Computed values

SevenNet-0 (machine-learned potential) run on pyrite-type PdS2 (space group Pa-3) finished: cell volume per atom = 17.3 A^3/atom; vs expt.: PdS2 (Pbca): volume 18.99 Å³/atom (diffraction)
r²SCAN+rVV10 run on NbHfTe4 (space group P-6m2, #187) finished: average DOS within approximately ±0.4 eV of the Fermi level = 0.538 states/eV per atom
PET-OMat-S+D3(BJ) (machine-learned potential) run on PbCdTe2 (space group R3m, #160), 2D sheet, 2 ML finished: cleaving energy = 0.33 J m⁻²
HSE03 run on InGaAlAs3, (10-10) film, about 7 Å thick (on the ordered crystal's own axes), with Sb for the outermost As finished: EA = 3.66 eV
vdW-DF-cx run on Y2BNBr2, C_N center in a sheet, site fraction 1/4 (remark: doubtful) finished: vacuum work function = 4.51 eV
DFT-PBE run on TiNbAl6 (space group Cmmm, #65), Sn_Al center (site 2 of 3), Sn doping level: 16.7% finished: average DOS within approximately ±0.4 eV of the Fermi level = 0.279 states/eV per atom
MACE-MPA-0 (machine-learned potential) run on ordered In0.5Al0.5N(11-20) surface (space group R3m, #160), 10.0 Å thick layer finished: surface energy γ = 1.29 J m⁻²
revPBE run on CsRbI2 (space group R-3m), (11-20) surface, 13.5 Å film (remark: doubtful: it includes the strain energy of another functional's geometry) finished: surface energy γ = 0.16 J m⁻²
DFT (LDA) run on Cs3BiSbBr9 (space group P3m1, #156) finished: conduction-band effective mass = 0.33 m0
DFT-PBE run on HfSnO4(010) surface (space group Cmmm, #65), 3.5 Å thick layer finished: vacuum work function = 5.88 eV
DFT-r2SCAN run on ordered Pt2Ge0.25Si0.75 (space group P2/m, #10) finished: average DOS within approximately ±0.4 eV of the Fermi level = 0.252 states/eV per atom
revPBE run on Ni6In2BiSb (space group Pmm2) (remark: doubtful: it includes the strain energy of another functional's geometry) finished: formation enthalpy = 0.01 eV/atom